Simulation summary

At the PBE+D3(BJ) level, GeTeZr (No. 129) shows a wavenumber of the lowest-lying optical phonon at the Brillouin zone centre (negative if imaginary) of 96.35 1/cm.
Measurements on AlLaO3 (R-3c) at ambient pressure find a static permittivity of 24.1 (single crystal, K11 and K33 about equal, at 145 GHz). According to PBEsol, rhombohedral perovskite AlLaO$_{3}$ (P = 12 GPa) has a static dielectric constant ε$_{0}$ of 22.3.
According to PBE, ordered In$_{0.25}$Sc$_{0.75}$N (No. 25) ((001) plane strained biaxially by +1%) has a volume per atom of 14.0 Å^3/atom.
At the GW (G₀W₀@PBE) level, ordered Si$_{0.5}$Ge$_{0.5}$O$_{2}$ (No. 216) shows a calculated minimum direct energy gap of 7.846 eV.
At the r²SCAN level, CrGeO$_{6}$Sr$_{2}$ (No. 225) shows a ΔH$_{f}$ of -2.57 eV/atom.
At the LDA level, antiperovskite BInSc$_{3}$ (P = 3 GPa) shows a near-Fermi-level density of states (DOS, window half-width ≈ 0.2 eV) of 1.134 states/eV per atom.
In experiments on NbSi2 (P6222), the volume is 14.60 Å³/atom (diffraction). At the PBEsol level, NbSi$_{2}$ (No. 63) shows a volume per atom of 14.8 Å^3/atom.
At the GFN1-xTB (tight binding) level, ordered Ge$_{0.125}$Si$_{0.875}$ (No. 38) shows a bulk modulus K of 83 GPa.
At the PBE level, a 2D slab of ordered SnS$_{0.5}$Te$_{0.5}$ (under an in-plane biaxial strain of +1%) shows a conduction band minimum below the vacuum level of 3.49 eV.
According to AM05, GaLiTe$_{2}$ (No. 160) has a volume per atom of 29.8 Å^3/atom.
According to PET-OMat-S (machine-learned potential), Co$_{3}$Fe$_{5}$Pd$_{2}$ (No. 123) (remark: without LO-TO splitting) has a highest-frequency Γ mode without LO–TO splitting of 268 1/cm.
At the PBE+D3(BJ) level, AsBrMg$_{2}$ (No. 160) (P = 6 GPa) shows a volume per atom of 23.7 Å^3/atom.
At the WC level, ordered In$_{0.5}$Al$_{0.5}$As$_{0.5}$Sb$_{0.5}$ (No. 160) shows a volume per atom of 28.5 Å^3/atom.
At the r²SCAN+rVV10 level, Ru6MoSi6 (P6/mmm) (remark: doubtful: the average over energy may be far from the value at the Fermi level itself, and can even change the other way) shows a near-Fermi-level density of states (DOS, window half-width ≈ 0.4 eV) of 0.616 states/eV per atom.
At the PET-OMat-S (machine-learned potential) level, Au2Co7Sn3 (P3m1) shows a ΔH$_{f}$ of 0.13 eV/atom.
At the PET-OMat-S (machine-learned potential) level, CoMnNiPd (No. 47) ((100) plane strained biaxially by -3%) shows a ΔE vs. the undeformed cell of 14.65 meV/atom and a mean in-plane stress (negative in compression) of -6.735 GPa.
At the PBE level, Li$_{7}$NbO$_{6}$ (No. 146) ((0001) plane strained biaxially by +2%) (remark: doubtful) shows an effective mass of electrons of 2.62 m_e.
According to PET-MAD-S 1.6 (machine-learned potential), N$_{2}$SiZn (No. 160) has a volume per atom of 10.4 Å^3/atom.
At the PBE+D3(BJ) level, ordered InTe$_{0.25}$Se$_{0.25}$S$_{0.5}$ (No. 156) (remark: doubtful: the gap is so narrow that the bands may be crossed or inverted) shows a calculated minimum direct energy gap of 0.051 eV.
According to PET-OMat-S (machine-learned potential), Au$_{3}$Co$_{2}$Fe$_{2}$ (No. 107) has a ΔH$_{f}$ of 0.12 eV/atom.
According to PBE, B$_{2}$CdO$_{6}$Zr (No. 148) (under biaxial strain of +2% in the (0001) plane, other dimensions fixed) has an effective mass of electrons of 0.66 m_e.
At the SevenNet-0 (machine-learned potential) level, MgMnS$_{2}$ (No. 160) (remark: not the ground state) shows a C$_{44}$ of 17.30 GPa, a Voigt-Reuss-Hill Poisson ratio ν$_{VRH}$ of 0.340, a longitudinal sound velocity v$_{l}$ (polycrystalline) of 5.465 km s⁻¹, a polycrystalline transverse sound velocity of 2.694 km s⁻¹ and an elastic Debye temperature θ$_{D}$ of 318.6 K.
According to PET-MAD-S 1.6 (machine-learned potential), Al$_{3}$As$_{3}$B$_{2}$P$_{2}$ (No. 44) has a ΔH$_{f}$ of -0.25 eV/atom.
According to PBEsol, GaNi$_{2}$Sb (No. 31) (-1.2% [001] uniaxial strain) has an a-axis lattice constant of 3.648 Å, a b-axis length of 5.562 Å, a c-axis length of 5.796 Å, a crystal density of 8.724 g/cm³, a mean NN distance of 2.420 Å and a shortest Ni–neighbor distance in the first coordination shell of 2.380 Å.